{"formula": "AgZnAsO4", "sg": "I-4", "xc": "MACE-MPA-0+D3(BJ) (machine-learned potential)", "remark": "without LO-TO splitting", "top zone-centre optical mode [cm⁻¹]": 789}
{"formula": "Ruddlesden-Popper Sr2TiO4", "case": "substitutional Sn impurity at the Ti site (SnTi), 1 in 5", "experiment": "undoped Sr2TiO4 (I4/mmm): band gap = 3.25 eV (powder, photoelectrochemical photocurrent spectrum)", "xc": "DD-RSH-CAM", "theoretical width of the largest electronic gap close to EF [eV]": 5.392, "theoretical energy of the lowest unoccupied state relative to the highest occupied state [eV]": 5.392}
{"formula": "tetragonal SrCuO2", "xc": "PBEsol+DMFT", "largest lasting magnetic moment of any d shell in the paramagnetic regime [μB]": 0.164, "max. instantaneous d moment [μB]": 0.750}
{"formula": "La2Ir2ZnPd", "sg": "C2/m", "xc": "BEEF-vdW", "D(E) averaged from about 0.4 eV below to about 0.4 eV above EF [states/eV per atom]": 0.530, "alloy formation enthalpy from the Imma parent compounds LaIrPd and LaIrZn [meV per atom]": -61.38}
{"formula": "Ti2TaRu6Al3", "sg": "P-3m1", "case": "(10-10)-oriented surface, 3.7 Å film", "xc": "DFT (PBEsol)", "E_vac − EF [eV]": 4.3}
{"formula": "GaSe", "case": "neutral antisite Ga on the Se sublattice (GaSe) in a sheet, 36-atom cell", "xc": "DFT (PBEsol)", "remark": "doubtful", "E_vac − EF [eV]": 4.8}
{"formula": "Ta4Ru3Al", "sg": "P4/mmm", "case": "(110)-oriented surface, 4.2 Å film", "xc": "DFT (PBEsol)", "theoretical E_gap [eV]": 0.0}
{"formula": "CoAu5In4", "sg": "Cm", "case": "(010)-oriented surface, 4.4 Å film", "xc": "HSE06 hybrid DFT", "D(E) averaged from about 0.2 eV below to about 0.2 eV above EF [states/eV per atom]": 0.373}
{"formula": "ZrCu2Sn", "sg": "P63/mmc", "case": "neutral Sn vacancy (VSn), 32-atom cell", "xc": "HSE06 hybrid DFT", "D(E) averaged from about 0.4 eV below to about 0.4 eV above EF [states/eV per atom]": 0.231}
{"formula": "MnO", "sg": "R-3m", "case": "substitutional Fe impurity at the Mn site (FeMn), under -3.6% of biaxial strain in the (0001) plane, 1 in 14", "xc": "r2SCAN meta-GGA", "remark": "doubtful: it includes the strain energy of another functional's geometry", "ΔE_sub [eV]": 1.6}
{"formula": "hcp Ag", "sg": "P63/mmc", "case": "Al on a lattice site (AlAg), 1 in 36", "xc": "TM", "remark": "doubtful: it includes the strain energy of another functional's geometry", "ΔE_sub [eV]": -0.5}
{"formula": "Ba3NiO4", "sg": "R-3c", "xc": "revPBE0", "theoretical width of the largest electronic gap close to EF [eV]": 4.377, "theoretical energy of the lowest unoccupied state relative to the highest occupied state [eV]": 4.377, "largest local spin magnetic moment μ_spin [μB]": 1.538}
{"formula": "Cd5STe4", "sg": "I-4m2", "case": "neutral Cd vacancy (site 2 of 3), 30-atom cell, from the pure elements", "xc": "HSE06 hybrid DFT", "remark": "doubtful: it includes the strain energy of another functional's geometry", "formation energy [eV]": 3.6}
{"formula": "PbTiO3", "sg": "C2/m", "experiment": "PbTiO3 (P4mm): volume = 12.66 Å³/atom (90 K, diffraction)", "xc": "HSE06 hybrid DFT", "volume [A^3/atom]": 14}
{"formula": "Ta7NbC8", "sg": "P2/m", "case": "neutral Ta vacancy (VTa) (site 3 of 5), 32-atom cell, from the pure elements", "xc": "r2SCAN+SOC", "formation energy [eV]": 4.2}
{"formula": "TiPt4S3Se7", "sg": "Cm", "xc": "r2SCAN+D3(BJ)", "D(E) averaged from about 0.4 eV below to about 0.4 eV above EF [states/eV per atom]": 0.137}
{"formula": "MgCuIn4", "sg": "I4/mcm", "case": "substitutional Cd impurity at the Mg site (CdMg), 1 in 4", "xc": "r2SCAN meta-GGA", "cell parameter a [Å]": 6.929, "lattice constant c [Å]": 11.12, "average bond length at the dopant site (10 nearest neighbors) [Å]": 3.010, "lattice volume change on a per-atom basis [%]": 0.317}
{"formula": "HgZn4Se2Te3", "sg": "Cm", "case": "neutral H interstitial (H(i)), 30-atom cell, from the pure elements", "xc": "HSE06 hybrid DFT", "remark": "doubtful: it includes the strain energy of another functional's geometry", "formation energy [eV]": 1.8}
{"formula": "NaHgSe", "sg": "C2/m", "case": "(010)-oriented surface, 10.7 Å film", "xc": "DFT (PBEsol)", "ionization energy [eV]": 4.8}
{"formula": "Sc8C3O", "sg": "R-3m", "case": "neutral Sc vacancy (next to 2 C and 1 O), 48-atom cell", "xc": "r2SCAN meta-GGA", "D(E) averaged from about 0.4 eV below to about 0.4 eV above EF [states/eV per atom]": 0.603}
{"formula": "AlSbSe4", "sg": "C2/m", "case": "neutral Al interstitial, 36-atom cell, from the pure elements", "xc": "r2SCAN+D3(BJ)", "formation energy [eV]": -2.7}
{"formula": "zinc blende CdSe", "sg": "F-43m", "experiment": "CdSe (P63mc): volume = 28.05 Å³/atom (diffraction)", "xc": "DFT (PBEsol)", "volume [A^3/atom]": 28}
{"formula": "Ti3GaO", "sg": "Cmcm", "case": "(110) surface, 5.9 Å film", "xc": "SG4", "D(E) averaged from about 0.2 eV below to about 0.2 eV above EF [states/eV per atom]": 1.040}
{"formula": "L10 NiPt", "sg": "P4/mmm", "case": "Ge substituting for Pt, 1 in 16", "xc": "r2SCAN meta-GGA", "cell parameter a [Å]": 2.697, "lattice constant c [Å]": 3.606, "average bond length at the dopant site (12 nearest neighbors) [Å]": 2.627, "lattice volume change on a per-atom basis [%]": -0.072}